Calculated properties

[DFT-HSE06] MgAsP (No. 21), +0.75% shear strain between [001] and [010]: photon energy at which the absorption coefficient reaches 10 μm⁻¹ = 2.812 eV, optical reflectivity at a wavelength of 589 nm = 28.33 %, n at 589 nm = 3.273, extinction coefficient κ (λ = 589 nm) = 0.088, n at 193 nm = 1.948, extinction coefficient κ (λ = 193 nm) = 2.338
[DFT-PBEsol] ZnPbMg2Te4 (No. 6), +0.5% uniaxial strain along [100]: photon energy at which the absorption coefficient reaches 10 μm⁻¹ = 1.876 eV, optical reflectivity at a wavelength of 589 nm = 37.95 %, n at 589 nm = 4.010, extinction coefficient κ (λ = 589 nm) = 0.866, n at 193 nm = 1.148, extinction coefficient κ (λ = 193 nm) = 2.169
[DFT-PBEsol] Ga6As3P2Sb (No. 8), +1% uniaxial strain along [001]: photon energy at which the absorption coefficient reaches 10 μm⁻¹ = 1.354 eV, optical reflectivity at a wavelength of 589 nm = 43.98 %, n at 589 nm = 4.412, extinction coefficient κ (λ = 589 nm) = 1.489, n at 193 nm = 1.017, extinction coefficient κ (λ = 193 nm) = 2.487
[N12-SX] MgCu2GeSe4 (I-4): photon energy at which the absorption coefficient reaches 10 μm⁻¹ = 2.048 eV, optical reflectivity at a wavelength of 589 nm = 32.31 %, n at 589 nm = 3.545, extinction coefficient κ (λ = 589 nm) = 0.540, n at 193 nm = 2.532, extinction coefficient κ (λ = 193 nm) = 1.209
[GW (G0W0@PBE)] CdTiO3 (Pnma), +1.6% uniaxial strain along [001], other dimensions held: photon energy at which the absorption coefficient reaches 10 μm⁻¹ = 3.859 eV, optical reflectivity at a wavelength of 589 nm = 18.09 %, n at 589 nm = 2.480, extinction coefficient κ (λ = 589 nm) = 0.000, n at 193 nm = 1.970, extinction coefficient κ (λ = 193 nm) = 1.181
[DFT-HSE06] SnO (No. 29), -1.5% uniaxial strain along [100]: photon energy at which the absorption coefficient reaches 10 μm⁻¹ = 3.286 eV, optical reflectivity at a wavelength of 589 nm = 20.92 %, n at 589 nm = 2.686, extinction coefficient κ (λ = 589 nm) = 0.000, n at 193 nm = 1.632, extinction coefficient κ (λ = 193 nm) = 1.421 [expt.: unstrained SnO (P4/nmm): refractive index 2.78 (at 589 nm)]
[DFT-PBEsol] WMgCd2O6 (No. 14), on the lattice of Ca2MgWO6: photon energy at which the absorption coefficient reaches 10 μm⁻¹ = 2.953 eV, optical reflectivity at a wavelength of 589 nm = 22.15 %, n at 589 nm = 2.778, extinction coefficient κ (λ = 589 nm) = 0.000, n at 193 nm = 1.483, extinction coefficient κ (λ = 193 nm) = 0.800
[SCAN] YbFCl (No. 129): photon energy at which the absorption coefficient reaches 10 μm⁻¹ = 7.782 eV, optical reflectivity at a wavelength of 589 nm = 8.414 %, n at 589 nm = 1.817, extinction coefficient κ (λ = 589 nm) = 0.000, n at 193 nm = 2.103, extinction coefficient κ (λ = 193 nm) = 0.000
[Hartree-Fock] In2CuNaSe4 (No. 5): photon energy at which the absorption coefficient reaches 10 μm⁻¹ = 7.964 eV, optical reflectivity at a wavelength of 589 nm = 9.476 %, n at 589 nm = 1.889, extinction coefficient κ (λ = 589 nm) = 0.000, n at 193 nm = 2.146, extinction coefficient κ (λ = 193 nm) = 0.000
[DFT-PBEsol] BaSr4SnS6 (C2/m): photon energy at which the absorption coefficient reaches 10 μm⁻¹ = 2.921 eV, optical reflectivity at a wavelength of 589 nm = 23.28 %, n at 589 nm = 2.865, extinction coefficient κ (λ = 589 nm) = 0.013, n at 193 nm = 1.886, extinction coefficient κ (λ = 193 nm) = 1.518
[r2SCAN50] γ-Ge3N4 (No. 227), -0.8% biaxial strain in the (110) plane: photon energy at which the absorption coefficient reaches 10 μm⁻¹ = 7.473 eV, optical reflectivity at a wavelength of 589 nm = 13.23 %, n at 589 nm = 2.143, extinction coefficient κ (λ = 589 nm) = 0.000, n at 193 nm = 2.463, extinction coefficient κ (λ = 193 nm) = 0.002 [expt.: unstrained Ge3N4 (Fd-3m): refractive index 2.4 (Brillouin scattering combined with laser ultrasonics)]
[DFT-HSE06] SbScO3 (No. 160): photon energy at which the absorption coefficient reaches 10 μm⁻¹ = 4.928 eV, optical reflectivity at a wavelength of 589 nm = 11.41 %, n at 589 nm = 2.020, extinction coefficient κ (λ = 589 nm) = 0.000, n at 193 nm = 2.788, extinction coefficient κ (λ = 193 nm) = 0.772